Simulation summary

In experiments on Li (Im-3m), the shear modulus is 4.24 GPa and the Young's modulus is 10.7 GPa (298 K, Hill average of elastic constants measured by nanoindentation). In experiments on Li (bcc, Im-3m), the Poisson's ratio is 0.359. fcc elemental lithium was studied in r2SCAN+D3(BJ), where its D(E) averaged from about 0.2 eV below to about 0.2 eV above E_F equals 0.453 states/eV per atom, its mean magnitude of the group velocity on the Fermi surface equals 8.764 10⁵ m/s, its polycrystalline shear modulus in the Voigt-Reuss-Hill approximation equals 5.64 GPa, its Young's modulus E in the Hill approximation equals 14.92 GPa, its total energy with respect to the body-centered cubic phase equals -3.34 meV atom⁻¹ and its Poisson's ratio (Hill) equals 0.323.